DFT results

WC gives tetragonal tungsten monoboride (uniaxially strained by +4.5% along [100], zero transverse strain) a calculated E_gap of 0.00 eV. Experiment gives unstrained WB (I41/amd) a band gap of 0 eV (a metal, no gap).

M06-HF gives lanthanum yttrium scandium oxide (La2Y3ScO9) (P3m1) a calculated E_gap of 11.76 eV.

LDA predicts that zirconium tantalum telluride (Zr2TaTe6) (C2/m) ([100]–[010] shear strain: +1.5%) has a calculated E_gap of 0.00 eV.

HSE06 gives γ-magnesium dihydride a calculated E_gap of 4.74 eV.

evGW0@r2SCAN predicts that Ga2AlN3 (P3m1) (+2% biaxial strain in the (0001) plane, other dimensions held) has a calculated E_gap of 3.92 eV. Experiment gives Ga2AlN3 (alloy, P63mc) a band gap of 4.09 eV (film, photoluminescence peak).

HSE06 predicts that La5SbBi4 (I4/m) (+2% axial strain in the [001] direction) has a calculated E_gap of 0.00 eV.

SG4 predicts that molybdenum chromium silicide (Mo4CrSi3) (I4/mcm) has a calculated E_gap of 0.00 eV.

HSE06 predicts that cesium gold iodide (Cs3Au2I) (C2/m) (Immm configuration) has a calculated E_gap of 3.25 eV.

DD-r2SCANH predicts that potassium tantalum niobium oxide (K2TaNbO6) (Imm2) has a calculated E_gap of 4.04 eV. When KTa0.5Nb0.5O3 (alloy) is measured, the band gap is 3.6 eV.

PBEsol+SOC gives Li3ScBi2 intermetallic (P-3m1) a calculated E_gap of 0.00 eV.

rVV10 gives C4H12Si (Pnma) (under 2 GPa pressure) a calculated E_gap of 5.99 eV.

r²SCAN predicts that ZnSn2Se3 (I4/mmm) has a calculated E_gap of 0.00 eV.